First-principles data

r2SCAN+D3(BJ) predicts that indium monosulfide (No. 12) has a volume of 24 Å³ per atom. In the lab, InS (Pnnm) shows a volume of 23.29 Å³/atom (diffraction).